Simulation summary

With DFT (LDA), we obtain for CuInO (#67) a volume of 16.2 Å³ per atom.
With SevenNet-0 (machine-learned potential), we obtain for In5CdLi6 (#156) a volume of 20.2 Å³ per atom.
Calculations on HfKCsF6 (#156) (+1.2% isotropic strain within the (0001) plane) with PET-OMat-S (machine-learned potential) yield a volume of 19.5 Å³ per atom.
Calculations on ordered AlP0.5As0.5 (#160) with MS2 yield a volume of 21.7 Å³ per atom.
With PET-OMat-S (machine-learned potential), we obtain for ZrGeSi (#15) (-2.4% axial strain in the [001] direction) a volume of 17.4 Å³ per atom.
Calculations on ZnNi3 (#221) with DFT-PBEsol yield a volume of 10.9 Å³ per atom.
Calculations on ordered Hf0.5Zr0.5O2 (#59) (-1.6% isotropic strain within the (001) plane) with PET-OMat-S (machine-learned potential) yield a volume of 11.1 Å³ per atom.
Calculations on hcp Ag (P63/mmc) (-3.6% biaxial strain in the (0001) plane) with PET-OMAD-S (machine-learned potential) yield a volume of 15.9 Å³ per atom. Measurements on unstrained Ag (P63/mmc) find a volume of 17.81 Å³/atom (diffraction).
With MACE-MPA-0 (machine-learned potential), we obtain for YbMn2SbBi (#156) (+1.6% axial strain in the [0001] direction) a volume of 26.4 Å³ per atom.
Calculations on CoRu3 (#187) (+2% isotropic strain within the (0001) plane) with PET-OMat-S (machine-learned potential) yield a volume of 13.5 Å³ per atom.
Calculations on Si2CGe (Pmn21) (-2.25% biaxial strain in the (001) plane) with DFT-PBE yield a volume of 14.7 Å³ per atom.
With PET-OMat-S (machine-learned potential), we obtain for Zr2HfSiO8 (#47) (under an applied pressure of 7.5 GPa) a volume of 11.4 Å³ per atom.
With DFT (LDA), we obtain for rock-salt NbC (#225) a volume of 10.8 Å³ per atom. When it is measured, the volume is 11.16 Å³/atom (diffraction).
With DFT-r2SCAN, we obtain for W5TaN6 (#6) a volume of 10.3 Å³ per atom.
Calculations on Sn2AlMn2In (#99) (↑↓↑↓ spin stacking of (110) planes) with DFT (LDA) yield a volume of 18.2 Å³ per atom.
With MACE-MPA-0 (machine-learned potential), we obtain for Nb2WMoO8 (Pmmm) (remark: doubtful: it relaxed to a cell whose proportions differ from the given one's by over 8%) a volume of 12.5 Å³ per atom.
Calculations on PbSi11 (#156) with MACE-MPA-0 (machine-learned potential) yield a volume of 21.9 Å³ per atom.
Calculations on WMoO6 (P21/m) with rVV10 yield a volume of 12.9 Å³ per atom.
Calculations on SiO2 (#198) with non-SCC DFTB (tight binding) yield a volume of 14.1 Å³ per atom. In the lab, SiO2 (P213) shows a volume of 15.29 Å³/atom (diffraction).
Calculations on PbSnNa2I6 (#123) (under an applied pressure of 3 GPa) with DFT-PBEsol yield a volume of 41.0 Å³ per atom.
Calculations on ordered Sn0.5Ge0.25Si0.25 (#160) with RPBE yield a volume of 30.4 Å³ per atom.
With DFT-PBE, we obtain for C14 Laves phase Fe2Nb (#194) (NSP calculation) a volume of 12.7 Å³ per atom.
With rVV10, we obtain for Ge2Y2O5 (#164) a volume of 15.1 Å³ per atom.
Calculations on CaSrSTe (#160) (-1% axial strain in the [0001] direction) with DFT-PBE yield a volume of 30.0 Å³ per atom.
Calculations on NiPt2Co (#47) (-3% isotropic strain within the (001) plane) with DFT-PBEsol yield a volume of 12.4 Å³ per atom.
Calculations on ordered In0.5Al0.5N (#187) with DFT-PBEsol yield a volume of 12.6 Å³ per atom.
Calculations on wurtzite GaAs (#186) (+1.2% axial strain in the [0001] direction) with GFN1-xTB (tight binding) yield a volume of 24.3 Å³ per atom. In experiments on unstrained GaAs (F-43m), the volume is 22.59 Å³/atom (diffraction).
Calculations on Ti3NbSi8 (#25) (+1% axial strain in the [100] direction) with DFT-PBEsol yield a volume of 14.1 Å³ per atom.
With DFT-PBEsol, we obtain for A15 Nb3Pt (Pm-3n) a volume of 16.8 Å³ per atom. As measured, Nb3Pt (Pm-3n) has a volume of 17.13 Å³/atom (diffraction).
With PET-OMat-S (machine-learned potential), we obtain for Sn2Ru (#140) a volume of 20.1 Å³ per atom. Measurements on it find a volume of 19.37 Å³/atom (diffraction).
With PET-OMAD-S+D3(BJ) (machine-learned potential), we obtain for SbSBr (#62) (+2.25% isotropic strain within the (001) plane) a volume of 24.6 Å³ per atom. Measurements on unstrained SbSBr (Pnma) find a volume of 26.01 Å³/atom (diffraction).
Calculations on gamma-ZrH (under an applied pressure of 6 GPa) with DFT-r2SCAN yield a volume of 12.5 Å³ per atom. Measurements on ZrH (P42/mmc) at ambient pressure find a volume of 13.01 Å³/atom (diffraction).